[PBEsol] wurtzite CdSe (P63mc): unit cell dimension a = 4.308 Å, c-axis length = 7.031 Å, mass per unit volume = 5.625 g/cc, mean NN distance = 2.636 Å, minimum distance between any two atoms = 2.636 Å; vs measured: a = 4.3, c = 7.02 Å (hexagonal, single crystal), density = 5.66 g/cm³ (cadmoselite, wurtzite type, X-ray density)
[SCAN] monoclinic B8Re3W (Cm), neutral V_Re center (site 2 of 2), 24-atom cell: DOS within ~0.4 eV of E_F = 0.260 states/eV per atom
[optB88-vdW] OZn: volume = 12 Å³/atom; vs measured: volume = 11.80 Å³/atom (diffraction)
[revTPSS] IIn2Sb, freestanding sheet (remark: doubtful): ionisation energy = 4.7 eV
[HSE06@PBE] (11-20)-oriented trigonal AlGaInP3 surface (P3m1), 4.0 Å film: ionisation energy = 6.1 eV
[PET-MAD-S 1.6 (machine-learned potential)] monoclinic C3GeSi7Sn3 (Cm): elastic-constant Debye temperature T_D = 430.0 K
[vdW-DF-cx] (100)-oriented O'3-NaNiO2 surface (C2/m), 5.0 Å film: magnetic moment = 0.2 μB per atom
[PBEsol] cubic CoF6K2Na (F-43m): formation energy = -2.3 eV/atom
[PBE] La2ScAlO6 (R-3), (11-20) surface, 5.6 Å film: ionisation energy = 5.7 eV
[PBEsol] cubic Cu4PtY (F-43m), neutral V_Y center, 24-atom cell: DOS within ~0.4 eV of E_F = 0.411 states/eV per atom
[PW91] orthorhombic NbO5Ta (Pmn21), N_O center (next to 2 Nb and 1 Ta), 1 in 20 (remark: doubtful: it includes the strain energy of another functional's geometry): energy of substitution = 4.3 eV
[PBEsol] (110)-oriented rock salt BrRb surface (Fm-3m), 9.7 Å film: mean NN distance = 3.327 Å, film thickness measured between the outermost atomic centers = 7.165 Å, minimum distance between any two atoms = 3.317 Å
[PBE] (11-20)-oriented hexagonal FePd surface (P-6m2), 6.8 Å film: mean NN distance = 2.537 Å, film thickness measured between the outermost atomic centers = 5.515 Å, minimum distance between any two atoms = 2.456 Å
[SevenNet-0 (machine-learned potential)] (110)-oriented FLi surface, 21.3 Å film: specific surface energy = 0.7 J/m2; vs measured: FLi (Fm-3m): surface energy = 0.34 J/m² (experimental)
[HSE06@PBE] monoclinic Ge6PbSnTe8 (Cm): calculated band gap = 0.8 eV
[r2SCAN] (110)-oriented tetragonal S2Sn surface (I-42d), 11.7 Å film: ionisation energy = 6.8 eV; vs measured: S2Sn (P-3m1): ionisation energy = 6.44 eV (single crystal, 300 K, slight surface contamination, possible band bending, XPS)
[PBEsol] ScTaRuFe (P4mm), (110) surface, 6.6 Å film: DOS within ~0.2 eV of E_F = 0.985 states/eV per atom, spin polarization near E_F = -30.07 %, largest local spin magnetic moment μ_spin = 1.070 Bohr magnetons
[HSE06@PBE] alpha-GeSe (Pnma), freestanding sheet, 2 layers: electron affinity χ = 3.4 eV; vs measured: GeSe (Pnma): electron affinity = 4.27 eV (ionisation energy less the band gap)
[PBEsol] (100)-oriented costibite CoSSb surface (Pmn21), 8.9 Å film: work function φ = 4.8 eV
[PBEsol] rhombohedral GeRu4Si3 (R3), neutral H_i center, 32-atom cell: calculated largest spacing between adjacent energy levels near the Fermi level = 0.220 eV, calculated HOMO-LUMO energy gap ΔE_HL = 0.000 eV
[PBEsol] orthorhombic Al12MoTa2W (Pmmm), neutral V_Al center (site 2 of 6), 32-atom cell, from the pure elements: defect formation enthalpy ΔH_f = 1.2 eV
[HSE06@PBE] AlN, (110) film, about 11 Å thick, with B for the outermost Al: electron affinity χ = 4.8 eV
[LDA] Zn2SSe (R3m), (11-20) surface, 7.8 Å film: electron affinity χ = 4.0 eV
[PBEsol] YInSi2O7 (C2): conduction-band effective mass = 0.46 m_e
[AM05] tetragonal Co2O4Si (I41/amd), Ga_Si center, 1 in 4: DOS within ~0.4 eV of E_F = 0.632 states/eV per atom, spin polarization near E_F = -90.29 %, total spin moment per cell = 25 Bohr magnetons, largest local spin magnetic moment μ_spin = 2.644 Bohr magnetons
[rev-vdW-DF2] WSeTe (P-6m2), Bi substituting for Se, 1 in 8: calculated largest spacing between adjacent energy levels near the Fermi level = 0.567 eV, calculated HOMO-LUMO energy gap ΔE_HL = 0.000 eV
[PBEsol] ilmenite-type LiO3Ta: volume = 11 Å³/atom; vs measured: LiO3Ta (R3c): volume = 10.57 Å³/atom (293 K, diffraction)
[LDA] CaMgNi4 (F-43m), neutral B interstitial, 24-atom cell, from the pure elements (remark: doubtful: it includes the strain energy of another functional's geometry): defect formation enthalpy ΔH_f = 0.7 eV
[r2SCAN+D3(BJ)-ATM] hexagonal MoRu3 (P63/mmc), neutral V_Ru center, 24-atom cell: DOS within ~0.4 eV of E_F = 0.956 states/eV per atom
[PBEsol] (110)-oriented orthorhombic CuSn4 surface (Ccce), 5.6 Å film: work function φ = 4.3 eV
[HSE06] Cr, (111)-cut slab, about 7 Å thick, with Mn for the outermost Cr (remark: doubtful): magnetic moment = 0.5 μB per atom
[PBE+D3(BJ)] monoclinic BiSbSc2Se4Te2 (Cm), freestanding sheet, 1 layer (remark: doubtful): ionisation energy = 4.5 eV